With GGA-PBE, we obtain for Y2Ga2AlInN6 [P1] ((001)-plane biaxial strain: +1.6%) an electron effective mass of 0.35 m0.
With MACE-MPA-0 (machine-learned potential), we obtain for CoPt2Al2 [Imm2] an enthalpy of formation of -0.54 eV/atom.
With BLYP, we obtain for MgZnIn4O8 [F-43m] an atomic volume of 13.9 Å3/atom.
With GGA-PBE, we obtain for NaCl-type SrTe an orientationally averaged electronic relative permittivity εr,∞ of 5.939, a long-wavelength index of refraction (isotropic average) of 2.437 and a birefringence n∥ − n⊥ relative to the optic axis of 0.000. Experimentally, SrTe (Fm-3m) has a refractive index of 2.408 (at 589 nm).
Calculations on Cd2Mg3Se2Te3 [Cm] with revPBE (remark: doubtful) yield a hole effective mass mh* harmonically averaged over directions of 0.391 m0.
Calculations on rock-salt CaS [Fm-3m] with GW (G₀W₀@PBE) yield a calculated band gap of 4.13 eV. In experiments on it, the band gap is 4.4 eV (indirect).
With PET-OMAD-S (machine-learned potential), we obtain for Ge3Si3N8 [Imm2] ((001)-plane biaxial strain: +1%) an atomic volume of 9.2 Å3/atom.
With r²SCAN+rVV10, we obtain for 1T-PtTe2 (at p = 3 GPa) an atomic volume of 23.8 Å3/atom. Measurements on PtTe2 (P-3m1) at ambient pressure find a volume of 24.43 Å³/atom (diffraction).